{"compound": "GaAl5Sb6", "space_group": "Pmm2", "method": "r²SCAN", "V/N [Å3/atom]": 29}
{"compound": "LuYAl2O6", "space_group": "Imm2, #44", "system": "neutral vacancy on the Lu sublattice, 40-atom simulation cell", "method": "AM05", "total spin moment m_s of the cell [μB]": 2.998, "maximum atom-resolved spin moment [μB]": 0.452}
{"compound": "SrBiS2F", "system": "neutral vacancy on the F sublattice in a sheet, 20-atom simulation cell", "method": "r²SCAN", "thickness between the outermost atoms [angstrom]": 10.10, "average displacement of first-nearest-neighbor atoms away from the defect site [angstrom]": 0.186, "maximum host-atom displacement [angstrom]": 0.409}
{"compound": "PtPd2Hg", "space_group": "C2/m, #12", "method": "MACE-MPA-0 (machine-learned potential)", "enthalpy of formation [eV per atom]": 0.0}
{"compound": "ordered Ta0.5Nb0.5N", "space_group": "Pmm2, #25", "system": "N-site C (next to 2 Nb and 4 Ta), 25% C doping", "method": "PBE", "average DOS within approximately ±0.4 eV of the Fermi level [states/eV per atom]": 0.340}
{"compound": "ordered Mg0.4Zn0.6Te", "space_group": "R3m, #160", "system": "(010) surface, 6.6 Å thick film", "method": "PBEsol", "mean distance to the closest neighbouring atom [angstrom]": 2.629, "film thickness (nucleus to nucleus) [angstrom]": 4.981, "shortest interatomic distance d_min [angstrom]": 2.558}
{"compound": "CuInSe2", "space_group": "P3m1, #156", "system": "neutral vacancy on the Se sublattice (next to 1 Cu and 3 In), 36-atom simulation cell", "method": "HSE06", "total spin moment m_s of the cell [μB]": 0.000, "maximum atom-resolved spin moment [μB]": 0.128}
{"compound": "InTe", "space_group": "P-6m2", "system": "sheet, 1 layer", "method": "LDA", "electron affinity χ [eV]": 4.1}
{"compound": "Sc3In2N5", "space_group": "R-3m", "method": "PET-MAD-S 1.6+D3(BJ) (machine-learned potential)", "bulk elastic modulus [GPa]": 204}
{"compound": "In", "space_group": "Im-3m, #229", "system": "(111) surface, 7.7 Å thick film", "experimental value": "In (I4/mmm): work function = 4.2 eV (clean surface in vacuum)", "method": "r2SCAN+SOC", "E_vac − E_F [eV]": 4.0}
{"compound": "TiTaSi4", "space_group": "C2, #5", "system": "Ti-site W, 1 of 5 replaced", "method": "r²SCAN", "substitutional energy [eV]": 2.1}
{"compound": "NiPt", "system": "(110)-oriented slab, parent-cubic {100} orientation, thickness of about 12 Å, with replacement of the outermost platinum by silicon", "method": "PBEsol", "E_vac − E_F [eV]": 4.4}
{"compound": "HfSe2", "space_group": "P6_3/mmc, #194", "method": "PBE+D3(BJ)", "V/N [Å3/atom]": 24}
{"compound": "ordered Hf0.5Zr0.5O2", "space_group": "P-4m2, #115", "system": "neutral vacancy on the Hf sublattice, 24-atom simulation cell", "method": "LDA", "total spin moment m_s of the cell [μB]": 4, "maximum atom-resolved spin moment [μB]": 0.596}
{"compound": "GaAlN2", "space_group": "P3m1", "system": "(11-20) surface, 6.3 Å film", "method": "PBEsol", "computed E_gap [eV]": 2.3}
{"compound": "GaAl2Sb2As", "space_group": "Cm, #8", "system": "Al-site Ge, 1 of 10 replaced", "method": "PET-OMat-S (machine-learned potential)", "substitutional energy [eV]": 0.8}
{"compound": "Ge3Si2C", "space_group": "P3m1", "system": "Al substituting for Ge (site 2 of 3), 16.7% Al", "method": "PBEsol", "lattice constant a [angstrom]": 3.657, "lattice constant c [angstrom]": 9.403, "⟨d⟩ from the doped site to its 4 NNs [angstrom]": 2.433, "volumetric strain based on volume per atom [%]": -0.398}
{"compound": "Cd3SSeTe", "space_group": "P3m1, #156", "system": "(11-20) surface, 8.7 Å thick film", "method": "PET-OMat-S+D3(BJ) (machine-learned potential)", "surface energy σ [J/m²]": 0.4}
{"compound": "ordered Sn0.2Si0.8C", "space_group": "Cm, #8", "system": "neutral vacancy on the C sublattice (site 3 of 5), 30-atom simulation cell", "method": "r2SCAN+D3(BJ)", "total spin moment m_s of the cell [μB]": 2, "maximum atom-resolved spin moment [μB]": 0.172}
{"compound": "SnCuO2", "space_group": "P4mm, #99", "system": "2D sheet, 2L", "method": "vdW-DF-cx", "computed E_gap [eV]": 0.0}
{"compound": "FePd", "space_group": "R-3m, #166", "method": "MEAM (force field)", "V/N [Å3/atom]": 14}
{"compound": "NiCu6", "space_group": "C2/m, #12", "method": "PBE", "V/N [Å3/atom]": 12}
{"compound": "Sn2NBr", "space_group": "Pmn2_1, #31", "system": "2D sheet, 2L", "method": "PBE+D3(BJ)", "electron affinity χ [eV]": 4.9}
{"compound": "rock-salt SnSe", "system": "(110) surface, 12.6 Å thick film", "experimental value": "SnSe (orthorhombic (GeS-type, Pnma)): ionisation energy = 4.92 eV ((100) face, XPS secondary cut-off)", "method": "rev-vdW-DF2", "E_vac − E_VBM [eV]": 4.6}
{"compound": "GaZnInO4", "space_group": "R3m, #160", "experimental value": "GaZnInO4 (R-3m): band gap = 3.27 eV (powder, optical gap)", "method": "HSE06", "computed widest gap in the density of states around E_F [eV]": 3.019, "computed E_gap (HOMO-LUMO) [eV]": 3.019}
{"compound": "C15 ZrMo2", "space_group": "Fd-3m", "system": "W substituting for Zr, 1 in 8", "method": "PET-MAD-S 1.6 (machine-learned potential)", "substitutional energy [eV]": 1.5}
{"compound": "InBP2", "space_group": "P-4m2", "system": "Al substituting for B, 1 in 8", "method": "PBE", "lattice constant a [angstrom]": 3.655, "lattice constant c [angstrom]": 5.592, "⟨d⟩ from the doped site to its 4 NNs [angstrom]": 2.419, "volumetric strain based on volume per atom [%]": 3.373}
{"compound": "ilmenite NiTiO3", "system": "Ti-site Ta, 1 of 8 replaced", "method": "PBEsol", "remark": "doubtful", "total spin moment m_s of the cell [μB]": 15}
{"compound": "rock-salt NaBr", "space_group": "Fm-3m", "experimental value": "Poisson's ratio = 0.26, longitudinal speed of sound = 3.284 km/s (298 K), transverse speed of sound = 1.885 km/s (298 K), Debye temperature = 225 K (from elastic constants at 4.2 K)", "method": "revPBE", "Poisson's ratio (Voigt–Reuss–Hill average)": 0.247, "polycrystalline longitudinal sound velocity [km s⁻¹]": 3.164, "S-wave velocity of the polycrystalline material [km s⁻¹]": 1.833, "Debye temperature from elastic constants [K]": 196.1}
{"compound": "W2Mo", "space_group": "I4/mmm, #139", "method": "PBEsol", "V/N [Å3/atom]": 16}
{"compound": "In3As2Sb", "space_group": "I-4m2, #119", "system": "(100) surface, 8.8 Å thick film", "method": "PBEsol", "surface energy σ [J/m²]": 0.5}
{"compound": "Cs2SnBrI5", "space_group": "I4mm, #107", "experimental value": "Cs2SnBrI5 (alloy, Fm-3m): optical gap = 1.38 eV (film, UV-vis-NIR absorption edge)", "method": "PBE0", "computed widest gap in the density of states around E_F [eV]": 2.206, "computed E_gap (HOMO-LUMO) [eV]": 1.805}